Simulation summary

HSE06 gives TaN2H in Pnma a calculated band gap of 2.41 eV.

HSEsol predicts that NaCuHfS3 in Cmcm has a calculated band gap of 1.51 eV. In the lab, NaCuHfS3 (Pnma) shows a band gap of 1.5 eV (powder, diffuse reflectance).

HSE06 gives LiTiO2 in I4_1/amd a calculated band gap of 0.85 eV.

HSE06 gives CsSr2ReO6 in P2_1/m a calculated band gap of 3.16 eV.